| Formula | Symmetry | Case | observed | Theory | Remark | Result |
|---|---|---|---|---|---|---|
| ordered Hf0.5Zr0.5O2 | - | 2D slab | - | PET-MAD-S 1.6 (machine-learned potential) | - | lowest optical phonon at the zone centre (negative if imaginary) 61.38 cm⁻¹ |
| 1T-hafnium disulfide | P-3m1 | +3.38% [1-100]/[11-20] shear strain | unstrained HfS2 (P-3m1): band gap 1.96 eV | GW (G0W0 from PBE) | - | theoretical band gap 1.74 eV |
| SnPbO2 | Pmn21 | - | - | rev-vdW-DF2 | - | volume 19.0 Å³/atom |
| Zn2SmNd | Fm-3m | - | - | PET-OMat-S (machine-learned potential) | - | formation energy -0.33 eV/atom |
| trigonal lithium hexafluorozirconate | - | -1% (0001) biaxial strain | - | DFT (PBEsol) | - | static dielectric constant 9.5 |
| palladium | Fm-3m | - | - | DFT-LDA | - | density of states within about 0.2 eV of the Fermi level 2.075 states/eV per atom; mean Fermi velocity 3.080 10⁵ m/s |
| vanadium nitride | P-6m2 | constrained to the NbN lattice | - | PET-MAD-S 1.6 (machine-learned potential) | - | lowest optical phonon at the zone centre (negative if imaginary) 183.6 cm⁻¹ |
| Bi5SbTe9 | - | 2D slab, biaxial in-plane strain ε = +1% | - | HSEsol | - | theoretical band gap 1.13 eV |
| HfVO4 | P21/c | - | - | DFT (PBEsol) | - | lattice constant a 5.522 Å; lattice constant b 4.692 Å; lattice constant c 5.542 Å; density 7.398 g/cm³; mean distance to the nearest neighbour 1.937 Å; β of the conventional cell 113.5 ° |
| cubic CsO4Cl | F-43m | - | - | PET-MAD-S 1.6 (machine-learned potential) | without LO-TO splitting | highest zone-center phonon frequency 1079 cm-1 |
| Li4Hg2SiGeO8 | Pm | - | - | MACE-MPA-0 (machine-learned potential) | - | bulk modulus 72 GPa |
| antiperovskite Fe3GaN | - | - | a = 3.797 Å (powder, X-ray diffraction) | DFT (PBE) | - | density 7.648 g/cm³; mean distance to the nearest neighbour 2.053 Å; lattice constant a 3.793 Å; mean distance from the Fe site to its 2 nearest neighbours 1.896 Å |